Computed values

We ran r2SCAN+rVV10 on BaPb3Cl8 in I4/mmm and found that its formation enthalpy is -1.82 eV per atom. When RbTlBr3 in Fm-3m is calculated with r2SCAN+rVV10, the electron effective mass m* is 0.21 mₑ. When CrB-type ThPt is calculated with r2SCAN, the phonon-limited resistivity at 300 K along the most conductive direction (r2SCAN) is 13.79 μΩ·cm, the r2SCAN electrical resistivity anisotropy ratio (max/min) is 1.22, the electrical resistivity due to phonon scattering at 77 K, calculated with Ziman's formula and the r2SCAN functional is 3.26 μΩ·cm, the r2SCAN phonon-limited TCR at 300 K is 0.34 % per K, the r2SCAN Drude scattering time τ at 300 K is 12.6 fs and the Drude plasma frequency calculated with r2SCAN is 5.13 eV. We ran r2SCAN+rVV10 on CsSb4O6Br in P6/mmm and found that its formation enthalpy is -1.50 eV per atom. When CsCu2Cl3 in Cmcm is calculated with r2SCAN+rVV10, the theoretical density is 4.15 g/cm3, the signed distance to the hull of all other phases (positive above) is 31 meV atom⁻¹ and the crystal binding energy relative to isolated atoms is 3.37 eV per atom. When ZnV2O6 in Pbcn is calculated with r2SCAN, the total magnetic moment per atom is 0.00 μB/atom. We ran PBEsol on K3Au3P2 in R-3m and found that its average volume per atom is 26.0 Å³ per atom. When Mg2HgF6 in P-31m is calculated with r2SCAN, the average volume per atom is 12.7 Å³ per atom. When LiAlS4 in P21/c (compare: mixture) is calculated with LDA, the V_LDA is 15.95 Å³ per atom and the LDA formation energy is -0.868 eV per atom. When ThAsN in I4/mmm (wavelength: 1064, thickness: 10) is calculated with r2SCAN, the smallest eigenvalue of the plasma frequency tensor is 1.07 eV, the transparency bandwidth above the lowest plasmon energy is 0.00 eV, the reflectivity R(λ = 1064 nm) is 70 %, the localized surface plasmon resonance quality factor −ε_1/ε_2 at 1064 nm is 3.50, the lightness L* is 81 and the redness (a*) is -6. When La4Hf3O12 in R-3 is calculated with r2SCAN, the formation enthalpy is -3.79 eV per atom. We ran r2SCAN on Ca2VN3 in C2/c and found that its calculated VBM–CBM gap is 1.99 eV. When ZnHfZrN3 in R3m is calculated with r2SCAN, the average volume per atom is 12.1 Å³ per atom. When SiI in P63/mmc is calculated with vdW-DF3-opt2, the average volume per atom is 32.4 Å³ per atom. We ran r2SCAN on Cs2K5O2I3 in I4/mmm and found that its ε_∞ is 2.96. We ran r2SCAN on Heusler TmNi2Sn (remark: 4f levels left out) and found that its calculated VBM–CBM gap is 0.00 eV. As measured, ZrSiSe (P4/nmm) has a volume of 18.30 Å³/atom (diffraction). We ran r2SCAN+rVV10 on ZrSiSe in P4/nmm and found that its average volume per atom is 18.5 Å³ per atom. We ran rev-vdW-DF2 on Hg3SiF6 in P2/m and found that its formation enthalpy is -2.11 eV per atom. In experiments on LaNi2P2 (I4/mmm), the volume is 15.47 Å³/atom (diffraction). When LaNi2P2 in I4/mmm is calculated with r2SCAN, the average volume per atom is 16.0 Å³ per atom. When NbSbO4Cl2 in Pm is calculated with r2SCAN+rVV10, the hole density-of-states effective mass is 2.92 mₑ, the vertical energy spacing from the valence band edge to the next band below is 0.28 eV and the closest approach in energy of the top valence band to the next lower band around the VBM is 0.22 eV. We ran r2SCAN on SrMg3Tl in I4mm and found that its total magnetic moment per atom is 0.00 μB/atom. We ran the Bethe-Salpeter equation (on r2SCAN's bands) on In2Al2Si3O10 in Fdd2 (gap: G0W0) and found that its BSE-calculated electron–hole binding energy of the lowest-lying spin-singlet exciton is 1.126 eV, its first bright exciton energy above S_1 is 0.000 meV, its energy of the first non-dark singlet exciton relative to the lowest singlet is 0.000 meV, its total oscillator strength per unit volume of the lowest-energy bright exciton is 2.73 per nm³, its oscillator strength of the first bright exciton along its strongest polarization direction is 8.2 per nm³ and its exciton singlet–triplet splitting is 1136.0 meV. We ran r2SCAN on alpha-Al4SiC4 and found that its crystal binding energy relative to isolated atoms is 5.69 eV per atom. We ran r2SCAN+rVV10 on Ra2AsBr in R-3m and found that its average volume per atom is 41.6 Å³ per atom.